HfZrIn (P4/nmm)
functional: r2SCAN
density of states within about 0.2 eV of the Fermi energy: 0.828 states/eV per atom

cubic KSrMg4 (F-43m, no. 216)
functional: WC
remark: doubtful
density of states within about 0.2 eV of the Fermi energy: 0.737 states/eV per atom

tetragonal W4Ag (I4/m, no. 87)
functional: MS-PBEl
remark: doubtful: the average over energy may be far from the value at the Fermi level itself, and can even change the other way
density of states within about 0.2 eV of the Fermi energy: 0.736 states/eV per atom

hexagonal ScTiRu (P-62m, no. 189)
functional: r2SCAN
density of states within about 0.2 eV of the Fermi energy: 1.117 states/eV per atom

RhAgCu4 (F-43m)
functional: vdW-DF-cx
density of states within about 0.2 eV of the Fermi energy: 0.441 states/eV per atom

tetragonal ordered W0.5Mo0.5Ru (I4/mmm, no. 139)
functional: rMS-RPBEl
density of states within about 0.2 eV of the Fermi energy: 0.999 states/eV per atom
avg. Fermi velocity vF: 5.715 10⁵ m/s

Mn2CoIn (F-43m), -1.5% biaxial strain in the (111) plane, other dimensions held
functional: optPBE-vdW
remark: not the ground state
density of states within about 0.2 eV of the Fermi energy: 0.879 states/eV per atom
avg. Fermi velocity vF: 2.641 10⁵ m/s
spin polarization ratio near the Fermi energy: -41.59 %
maximum spin magnetic moment on a single atom: 3.344 μB
strain energy Es: 6.465 meV/atom
mean in-plane stress σ∥ (positive = tensile): -4.311 GPa

La2YO3 (P-3m1), -1.2% biaxial strain in the (0001) plane
functional: GAM
density of states within about 0.2 eV of the Fermi energy: 0.607 states/eV per atom
strain energy Es: 3.443 meV/atom
mean in-plane stress σ∥ (positive = tensile): -2.124 GPa

orthorhombic Mo3Ru2Cu3 (Amm2, no. 38)
functional: PBEsol
density of states within about 0.2 eV of the Fermi energy: 0.843 states/eV per atom
Hill-averaged shear modulus GH: 55.55 GPa
isotropic Young's modulus in the Voigt–Reuss–Hill (VRH) scheme: 154.7 GPa
Poisson's ratio (Hill): 0.393
longitudinal acoustic velocity (polycrystalline average): 5.491 km s⁻¹
transverse acoustic velocity vT in polycrystalline form: 2.309 km s⁻¹

trigonal RuAg (P3m1, no. 156)
functional: HSE06
density of states within about 0.2 eV of the Fermi energy: 0.558 states/eV per atom
spin polarization ratio near the Fermi energy: -12.84 %
maximum spin magnetic moment on a single atom: 1.664 μB

TiNiAl (P63/mmc)
functional: PBEsol
density of states within about 0.2 eV of the Fermi energy: 0.734 states/eV per atom

tetragonal Ru2Cu (I4/mmm, no. 139)
functional: vdW-DF-C09
density of states within about 0.2 eV of the Fermi energy: 0.737 states/eV per atom
avg. Fermi velocity vF: 5.029 10⁵ m/s

rhombohedral In4AlPSb4 (R3m, no. 160)
functional: r2SCAN
density of states within about 0.2 eV of the Fermi energy: 0.030 states/eV per atom

tetragonal Ag3Pt4Zn (I4/mmm, no. 139)
functional: optPBE-vdW
density of states within about 0.2 eV of the Fermi energy: 0.491 states/eV per atom

ZrAu2 (I4/mmm)
functional: r2SCAN+SOC
density of states within about 0.2 eV of the Fermi energy: 0.542 states/eV per atom

orthorhombic ZnCuAl (Ama2, no. 40)
functional: WC
density of states within about 0.2 eV of the Fermi energy: 0.144 states/eV per atom

hexagonal BaCuGe (P-6m2, no. 187)
functional: mBEEF
density of states within about 0.2 eV of the Fermi energy: 0.656 states/eV per atom
avg. Fermi velocity vF: 4.187 10⁵ m/s

orthorhombic Ti2VSi6 (C222, no. 21)
functional: LDA
density of states within about 0.2 eV of the Fermi energy: 0.351 states/eV per atom

rhombohedral Ti2ZnGa3 (R-3m, no. 166), with the lattice vectors of Zr2ZnGa3
functional: LDA
density of states within about 0.2 eV of the Fermi energy: 0.693 states/eV per atom

L12 Au3Cu, (110) in-plane biaxial strain of +2%
functional: LDA
remark: doubtful: the k-mesh, or the interpolation on it, may be too coarse
density of states within about 0.2 eV of the Fermi energy: 0.311 states/eV per atom
avg. Fermi velocity vF: 8.276 10⁵ m/s

rutile NbO2, under an applied pressure of 2.5 GPa
functional: HSE06
density of states within about 0.2 eV of the Fermi energy: 0.244 states/eV per atom

T′-La2PdO4 (I4/mmm, no. 139), with the lattice vectors of La2CuO4
functional: LDA
density of states within about 0.2 eV of the Fermi energy: 0.476 states/eV per atom

orthorhombic CoCu5 (Cmmm, no. 65)
functional: PBEsol
density of states within about 0.2 eV of the Fermi energy: 0.846 states/eV per atom
spin polarization ratio near the Fermi energy: -63.33 %
Hill-averaged shear modulus GH: 63.34 GPa
isotropic Young's modulus in the Voigt–Reuss–Hill (VRH) scheme: 169.5 GPa
maximum spin magnetic moment on a single atom: 1.272 μB
Poisson's ratio (Hill): 0.338

trigonal Pt2AgGa2 (P-3m1, no. 164)
functional: AM05
density of states within about 0.2 eV of the Fermi energy: 0.344 states/eV per atom

tetragonal TiCuAl4 (I4/mmm, no. 139)
functional: SCAN
density of states within about 0.2 eV of the Fermi energy: 0.830 states/eV per atom

tetragonal Y2LiSb4 (P-4m2, no. 115), with the lattice vectors of Y2ZnSb4
functional: PBEsol
density of states within about 0.2 eV of the Fermi energy: 0.349 states/eV per atom

PdCu2 (C2/m)
functional: optPBE-vdW
density of states within about 0.2 eV of the Fermi energy: 0.329 states/eV per atom

Fe2AlB2 MAB phase
functional: HSE06
density of states within about 0.2 eV of the Fermi energy: 0.147 states/eV per atom
spin polarization ratio near the Fermi energy: 6.12 %
maximum spin magnetic moment on a single atom: 1.797 μB
expt.: ordered moment 1.4 μB (orthorhombic AlFe2B2 type, for Fe, neutron powder diffraction)

tetragonal WPt2 (I4/mmm, no. 139)
functional: mTASK
density of states within about 0.2 eV of the Fermi energy: 0.439 states/eV per atom
avg. Fermi velocity vF: 2.873 10⁵ m/s

tetragonal Sc3Zn (I4/mmm, no. 139)
functional: AM05
density of states within about 0.2 eV of the Fermi energy: 1.653 states/eV per atom
avg. Fermi velocity vF: 1.763 10⁵ m/s

orthorhombic Ta3Mo5 (Fmmm, no. 69), with the lattice vectors of W3Mo5
functional: r2SCAN
density of states within about 0.2 eV of the Fermi energy: 0.462 states/eV per atom

orthorhombic La2In3Ge (Pmm2, no. 25)
functional: r2SCAN+SOC
remark: doubtful
density of states within about 0.2 eV of the Fermi energy: 0.421 states/eV per atom